DFT results

## ordered ZnSnAs1.5P0.5 (C2, #5)
DFT-r2SCAN results
mean atomic volume: 24.6 Å^3/atom

## Nb2CoSb (P21/m, #11)
DFT-PBEsol results
remark: without LO-TO splitting
highest-frequency Γ mode without LO–TO splitting: 255 1/cm

## KLi2AcBi2 (P-3m1, #164)
DFT-r2SCAN results
direction-averaged hole mass mh (harmonic mean): 0.234 m_0

## VCoGe2 (P4/nmm, #129), biaxially strained by +1% in the (001) plane
DFT-HSE06 results
mean atomic volume: 13.4 Å^3/atom

## ZnMn2TiO6 (R3), -0.75% biaxial strain in the (0001) plane
DFT-r2SCAN results
largest on-site spin moment: 4.129 μB
ΔE vs. the undeformed cell: 1.370 meV atom⁻¹
half-trace of the in-plane stress tensor (compression negative): -2.891 GPa

## Cd3Zn2STe4 (Cm)
Stillinger-Weber (force field) results
bulk modulus B: 50 GPa

## NbCo3 (I4/mmm, #139)
PET-OMat-S (machine-learned potential) results
remark: without LO-TO splitting
highest-frequency Γ mode without LO–TO splitting: 231 1/cm

## MgSn4Te5 (I4/m)
SOGGA results
C44: 14.35 GPa
ν (Hill average): 0.269
polycrystalline P-wave velocity: 3.659 km/s
polycrystalline transverse sound velocity: 2.057 km/s
Debye temperature derived from elastic moduli: 220.2 K

## FeCo2Te4 (C2/m, #12)
PET-OMat-S (machine-learned potential) results
E_form: -0.12 eV per atom

## MgInSnSb (P4mm, #99), under uniaxial strain of -1.5% in the [001] direction
DFT-HSE06 results
theoretical electronic band gap: 0.00 eV

## TaVSi6C8 (Pm, #6), under uniaxial strain of +3% in the [100] direction
TM results
reflectivity at 589 nm: 32.95 %
real refractive index (589 nm): 3.453
589 nm extinction coefficient: 0.879
real refractive index (193 nm): 2.975
193 nm extinction coefficient: 1.956

## SnSe2 (R-3m, #166), under uniaxial strain of +3% in the [11-20] direction, other dimensions fixed
HSE06+D3 results
theoretical direct band gap: 1.412 eV
ΔE vs. the undeformed cell: 7.382 meV atom⁻¹
longitudinal stress in uniaxial tension (+) or compression (−): 2.827 GPa
measured: unstrained SnSe2 (P-3m1): smallest direct gap = 1.62 eV (optical measurement)

## Na2InBO4 (I-4, #82)
DFT (LDA) results
electron effective mass: 0.41 m_0

## CClN (Pmmn, #59)
HSE06+D3(BJ) results
theoretical direct band gap: 7.244 eV

## Ag2HgSnSe3Te (Cm, #8)
DFT-HSE06 results
E_form: -0.31 eV per atom

## B2 SrO
WC results
direction-averaged hole mass mh (harmonic mean): 0.740 m_0

## HfTa2VC3 (R3m, #160)
PET-OMat-S (machine-learned potential) results
min. optical phonon freq. at Γ (imag. as negative): 76.20 1/cm

## Nb3Ru2Mo4 (P-3m1, #164)
DFT-r2SCAN results
ρ_calc: 10.06 g/cc
average nearest-neighbor distance ⟨dNN⟩: 2.716 angstrom
lattice parameter along the a axis: 4.487 angstrom
unit-cell parameter c: 8.185 angstrom
Ru-site bond length averaged over the 14 nearest neighbours: 2.922 angstrom

## Ga2SeS (R3m), -1% biaxial strain in the (0001) plane
r2SCAN+D4 results
theoretical direct band gap: 2.045 eV

## NiAs-type CoAs
rSCAN results
DOS within ~0.2 eV of EF: 0.578 states/eV per atom
mean magnitude of the group velocity on the Fermi surface: 5.198 10⁵ m/s

## Sc2CuGe3 (P-6m2, #187)
DFT-r2SCAN results
E_form: -0.47 eV per atom

## ScCr4C4 (I4/m, #87), under uniaxial strain of +1% in the [110] direction, other dimensions fixed
DFT-r2SCAN results
average nearest-neighbor distance ⟨dNN⟩: 1.964 angstrom
d_min(C–first shell): 1.892 angstrom
maximum first-shell bond length around carbon: 1.955 angstrom

## CrRu3 (Imm2, #44)
mBEEF results
DOS within ~0.2 eV of EF: 0.940 states/eV per atom
mean magnitude of the group velocity on the Fermi surface: 4.221 10⁵ m/s

## ZrRhPdAg (Pmmm, #47)
DFT-PBEsol results
polycrystalline transverse sound velocity: 2.841 km/s
Debye temperature derived from elastic moduli: 375.9 K